Calculated properties

We ran r²SCAN on quaternary Heusler CrFeCoGe (space group F-43m) (remark: without LO-TO splitting) and found that its top zone-centre optical mode is 273 1/cm. When MnSiO₃ (space group R-3) (under biaxial strain of +1.6% in the (0001) plane, other dimensions fixed) is calculated with OFR2, the largest on-site spin moment is 4.435 Bohr magnetons. When GePb10C (space group P3m1) is calculated with r2SCAN+SOC, the E_form is 0.48 eV per atom. When Sc₄S (space group R-3m) (at a pressure of 0.5 GPa) is calculated with PBEsol, the electronic density of states near the Fermi level (within about 0.2 eV) is 1.310 states/eV per atom. We ran optB88-vdW on Sn₃Se₄Te₂ (space group C2/m) and found that its cell volume per atom is 30.0 Å³ per atom. We ran HSE06 on BaPtAs₂ (space group Cmcm) and found that its electronic density of states near the Fermi level (within about 0.2 eV) is 0.253 states/eV per atom. We ran r²SCAN on Sr₄InGa₅Si₂ (space group Imm2) and found that its cell volume per atom is 25.7 Å³ per atom. When Si₂Ge₃C (space group Imm2) (at a pressure of 5 GPa) is calculated with GFN1-xTB (tight binding), the electronic density of states near the Fermi level (within about 0.2 eV) is 0.033 states/eV per atom. When TiRuIrPt (space group Pmmm) is calculated with AM05, the cell volume per atom is 14.1 Å³ per atom. When SrMg₂Y (space group P4/mmm) is calculated with MACE-MPA-0 (machine-learned potential), the single-crystal elastic constant C44 is 24.57 GPa and the ν_VRH is 0.250. We ran LDA on CsRb₂Ir₃S₆ (space group Cm) and found that its E_form is -0.94 eV per atom. When La₃YSb₄ (space group Cmmm) is calculated with PBEsol, the bulk elastic modulus is 59 GPa. When AgCuTl₂Te₄ (space group I-4) is calculated with PET-MAD-S 1.6 (machine-learned potential), the bulk elastic modulus is 43 GPa. We ran PET-OMat-S (machine-learned potential) on rock-salt CaO (space group Fm-3m) ([110] axis strained uniaxially by -1.6%) and found that its strain-induced change in total energy is 2.067 meV/atom and its σ_uniaxial (tensile > 0) is -2.901 GPa. When MgSbO2F (space group P21/m) (+1% uniaxial strain along [001]) is calculated with r2SCAN+rVV10, the longest center-to-vertex distance in the Mg coordination polyhedron is 2.167 Å and the mean transverse strain ε_trans is -0.393 %. We ran HISS+SOC on KScO₂ (space group P6₃/mmc) (lattice fixed to that of KLuO₂) and found that its calculated band gap Eg is 6.18 eV. We ran HISS on WIr (space group I4₁/amd) and found that its cell volume per atom is 14.7 Å³ per atom. As measured, WIr (Pmma) has a volume of 14.78 Å³/atom (diffraction). When Rh₃Al (space group Pm-3m) is calculated with vdW-DF2, the electronic density of states near the Fermi level (within about 0.2 eV) is 1.073 states/eV per atom and the average vF is 3.027 10⁵ m/s. When La₂CoNiO₆ (space group R-3) (under +1.2% shear between [11-20] and [1-100]) is calculated with HISS (remark: doubtful: the k-points may have missed a band edge, or a crossing of bands), the calculated band gap Eg is 2.43 eV. We ran EV93 on Na₃LiH₄Te₄ (space group P1) (remark: doubtful) and found that its hole effective mass (harmonic mean over directions) is 1.134 m₀. We ran DD-RSH-CAM on Sn2Ge2Se3Te (space group Pm) (+4.5% uniaxial strain along [010]) and found that its calculated Eg (direct) is 0.935 eV. We ran HSE06 on TiTaCd₂ (space group P4/mmm) (remark: doubtful: the cell isn't fully relaxed) and found that its calculated band gap Eg is 0.00 eV. We ran PET-OMat-S (machine-learned potential) on Ti₂Ru₃Al (space group P4/mmm) and found that its E_form is -0.75 eV per atom. When Zn₅S₃Te₂ (space group C2) is calculated with r²SCAN, the E_form is -0.78 eV per atom.